Simulation summary

Cu2GaVSe4 (I-4) (on the lattice of Cu2GaAlSe4) was studied in PBE+U, where its largest spin moment on one atom equals 1.932 μB. Cs6AuCuO2 (P-6m2) (+0.5% biaxial strain in the (0001) plane) was studied in GGA-PBEsol, where its energy relative to the unstrained cell equals 0.059 meV/atom. Within GGA-PBEsol, VO2 (Fm-3m) (at 6 GPa) is found to have a volume of 9 Å³ per atom. Experiment gives VO2 (P21/c) at ambient pressure a volume of 9.84 Å³/atom (diffraction). Within DFT-LDA, GaAlPAs (P3m1) (+1% biaxial strain in the (0001) plane, other dimensions held) is found to have an electron effective mass of 0.15 electron masses. NaLaTi2O6 (sodium lanthanum titanate) (P4/mmm) was studied in MACE-MPA-0 (machine-learned potential), where its shear modulus (Hill average) equals 95.52 GPa, its Young's modulus (Hill average) equals 245.3 GPa, its Poisson's ratio (Hill average) equals 0.284, its longitudinal speed of sound in a polycrystal equals 8.030 km/s, its transverse speed of sound in a polycrystal equals 4.411 km/s and its elastic Debye temperature equals 640.1 K. W3MoSe8 (Imm2) (+1% biaxial strain in the (001) plane) was studied in r2SCAN+rVV10, where its hole mass (harmonic mean over directions) equals 0.831 m_e. WPBr (P-6m2) was studied in DFT-LDA, where its volume equals 17 Å³ per atom. Mg2MnRhNi4C2 (I4/mmm) was studied in PET-OMat-S (machine-learned potential) (remark: not the ground state), where its formation energy equals -0.2 eV per atom. CaZn3S4 (Amm2) was studied in GGA-PBE (remark: without LO-TO splitting), where its highest zone-center phonon equals 347 cm⁻¹. MgZn2O3 (P63mc) was studied in r²SCAN, where its volume equals 12 Å³ per atom. NbTiN2 (P4/mmm) (+2% biaxial strain in the (100) plane, other dimensions held) was studied in MS2, where its density of states within about 0.2 eV of the Fermi level equals 0.460 states/eV per atom and its mean Fermi velocity equals 7.815 10⁵ m/s. Sn3Ge3N8 (R-3m) (+2.25% biaxial strain in the (0001) plane, other dimensions held) was studied in PBE+D3(BJ) (remark: doubtful), where its hole mass (harmonic mean over directions) equals 1.082 m_e.